{"formula": "Tm6Ni7Ga16", "sg": "Fm-3m", "xc": "DFT-PBE", "cell volume per atom [A^3/atom]": 16.4}
{"formula": "WTiV2O8", "sg": "P2/m", "case": "at 2 GPa", "xc": "PET-OMat-S (machine-learned potential)", "cell volume per atom [A^3/atom]": 11.0}
{"formula": "tetragonal scandium zinc thallium carbide ScZnTlC2", "sg": "P-4m2, tetragonal", "case": "at 15 GPa", "xc": "RPBE", "cell volume per atom [A^3/atom]": 15.0}
{"formula": "Au", "case": "+0.8% biaxial strain in the (001) plane", "xc": "EAM (force field)", "cell volume per atom [A^3/atom]": 16.9, "expt.": "unstrained Au (Fm-3m): volume = 16.96 Å³/atom (diffraction)"}
{"formula": "orthorhombic hafnium niobium titanium silicide HfNb2TiSi4", "sg": "Pmmm, orthorhombic", "case": "at 10 GPa", "xc": "DFT (LDA)", "cell volume per atom [A^3/atom]": 14.4}
{"formula": "cubic Cr2CoGa intermetallic", "sg": "Fm-3m, cubic", "xc": "DFT-PBE", "cell volume per atom [A^3/atom]": 12.9}
{"formula": "cubic Hg4SeTe3", "sg": "P-43m, cubic", "xc": "DFT-PBE", "cell volume per atom [A^3/atom]": 35.3}
{"formula": "trigonal Sn2Ge3Si3", "sg": "P3m1, trigonal", "xc": "LAK", "cell volume per atom [A^3/atom]": 25.8}
{"formula": "tetragonal GeSb2Te4", "sg": "I-4m2, tetragonal", "xc": "PW91", "cell volume per atom [A^3/atom]": 32.5}
{"formula": "trigonal Sn2HgSeTe2", "sg": "P3m1, trigonal", "xc": "DFT-PBEsol", "cell volume per atom [A^3/atom]": 28.0}
{"formula": "beta′-AgZn", "xc": "DFT-PBEsol", "cell volume per atom [A^3/atom]": 15.1, "expt.": "volume = 15.72 Å³/atom (diffraction)"}
{"formula": "4H-SiC", "xc": "RPBE", "cell volume per atom [A^3/atom]": 10.7, "expt.": "SiC (R3m): volume = 10.35 Å³/atom (diffraction)"}
{"formula": "orthorhombic tantalum vanadium oxide Ta3VO10", "sg": "Amm2, orthorhombic", "case": "-1.6% biaxial strain in the (001) plane", "xc": "DFT (r2SCAN)", "cell volume per atom [A^3/atom]": 15.9}
{"formula": "hexagonal Ta4Ru2C3N3", "sg": "P-62m, hexagonal", "xc": "DFT-PBEsol", "cell volume per atom [A^3/atom]": 10.5}
{"formula": "Al3GaN4", "sg": "P3m1", "xc": "PET-MAD-S 1.6 (machine-learned potential)", "cell volume per atom [A^3/atom]": 10.7}
{"formula": "orthorhombic Cr5Ga11Al2 intermetallic", "sg": "Amm2, orthorhombic", "xc": "DFT-PBE", "cell volume per atom [A^3/atom]": 14.8}
{"formula": "rhombohedral In7P2As5", "sg": "R3m, rhombohedral", "xc": "PET-OMat-S (machine-learned potential)", "cell volume per atom [A^3/atom]": 28.7}
{"formula": "monoclinic hafnium vanadium nitride Hf2VN3", "sg": "P2_1/m, monoclinic", "xc": "PET-OMat-S (machine-learned potential)", "cell volume per atom [A^3/atom]": 10.9}
{"formula": "nickeline (NiAs)", "sg": "P63/mmc", "case": "at 5 GPa", "xc": "PET-MAD-S 1.6 (machine-learned potential)", "cell volume per atom [A^3/atom]": 13.6, "expt.": "NiAs (P63/mmc) at ambient pressure: volume = 14.07 Å³/atom (diffraction)"}
{"formula": "TiSn3S8", "sg": "R-3m", "case": "+2.25% biaxial strain in the (0001) plane", "xc": "SevenNet-l3i5 (machine-learned potential)", "cell volume per atom [A^3/atom]": 24.3}
{"formula": "monoclinic indium gallium aluminum nitride In2GaAlN4", "sg": "Cm, monoclinic", "case": "+0.8% biaxial strain in the (001) plane", "xc": "GFN1-xTB (tight binding)", "cell volume per atom [A^3/atom]": 14.9}
{"formula": "rhombohedral Pd4Se3S5", "sg": "R3, rhombohedral", "case": "+2% biaxial strain in the (10-10) plane", "xc": "DFT-PBEsol", "cell volume per atom [A^3/atom]": 18.1}
{"formula": "tetragonal GeBiInTe4", "sg": "I-4m2, tetragonal", "case": "at 6 GPa", "xc": "DFT-PBEsol", "cell volume per atom [A^3/atom]": 29.0}
{"formula": "tetragonal CoNi3Al8 intermetallic", "sg": "P4/mmm, tetragonal", "xc": "SevenNet-l3i5 (machine-learned potential)", "cell volume per atom [A^3/atom]": 15.1}
{"formula": "trigonal SnSi2C3", "sg": "P3m1, trigonal", "xc": "MACE-MPA-0+D3(BJ) (machine-learned potential)", "cell volume per atom [A^3/atom]": 12.1}
{"formula": "In2AlAs3", "sg": "I-4m2", "case": "-3.6% biaxial strain in the (110) plane", "xc": "PBE+D3(BJ)", "cell volume per atom [A^3/atom]": 25.4}
{"formula": "rhombohedral Be2Ir4GaAl intermetallic", "sg": "R-3m, rhombohedral", "xc": "DFT (r2SCAN)", "cell volume per atom [A^3/atom]": 12.4}
{"formula": "cubic gallium yttrium nitride GaY3N4", "sg": "P-43m, cubic", "xc": "DFT-PBE", "cell volume per atom [A^3/atom]": 16.6}
{"formula": "rhombohedral SnSi5C4Ge2", "sg": "R3, rhombohedral", "xc": "MACE-MPA-0 (machine-learned potential)", "cell volume per atom [A^3/atom]": 14.6}
{"formula": "orthorhombic niobium nickel silicide NbNiSi4", "sg": "F222, orthorhombic", "case": "at 8 GPa", "xc": "DFT-PBE", "cell volume per atom [A^3/atom]": 13.2}
{"formula": "SnWSe5", "sg": "I4mm", "xc": "DFT-PBEsol", "cell volume per atom [A^3/atom]": 45.0}
{"formula": "monoclinic Fe9CoPtPd intermetallic", "sg": "Pm, monoclinic", "xc": "PET-OMat-S (machine-learned potential)", "cell volume per atom [A^3/atom]": 12.6}